{"formula": "HgGaSbTe", "sg": "R3m", "xc": "Boltzmann equation in r2SCAN", "share of the lattice thermal conductivity that is tunnelling between modes at 300 K by the Boltzmann equation in r2SCAN [%]": 3.16, "mean width of the phonons, as a share of their frequency, at 300 K by the Boltzmann equation in r2SCAN [%]": 3.83}
{"formula": "Na2ZnIn3", "sg": "R-3m", "xc": "r2SCAN", "formation energy [eV per atom]": -0.13}
{"formula": "NaSb3O4Cl2", "sg": "Amm2", "xc": "derived from AMSET without the carriers' screening of phonons (r2SCAN's bands fitted to HSE06's, with spin-orbit coupling), and from the phonons' Boltzmann equation (r2SCAN+rVV10)", "peak figure of merit with electrons at 300 K for the calculated lattice": 0.0132}
{"formula": "thortveitite (Sc2Si2O7)", "sg": "C2/m", "xc": "r2SCAN", "volume [Å³ per atom]": 11.5, "observed": "volume 11.47 Å³/atom (diffraction)"}
{"formula": "Ag2CdSiSeS3", "sg": "Pmn2_1", "xc": "r2SCAN+rVV10", "net magnetic moment [μB per atom]": 0.00}
{"formula": "Ho2AlS", "sg": "Cmcm", "xc": "r2SCAN+rVV10", "volume [Å³ per atom]": 22.1}
{"formula": "L12 YTl3", "case": "(211) surface", "xc": "r2SCAN", "surface energy [J/m²]": 0.66}
{"formula": "Fe5B2", "sg": "C2/c", "case": "double counting: fixed, bands: r2scan, kelvin: 600", "xc": "r2SCAN+DMFT at 600 K with a fixed double counting", "resistivity's change with a tenth of the assumed scattering rate [%]": 9, "paramagnet's electronic thermal conductivity at 600 K by DMFT [W/(m K)]": 14.4}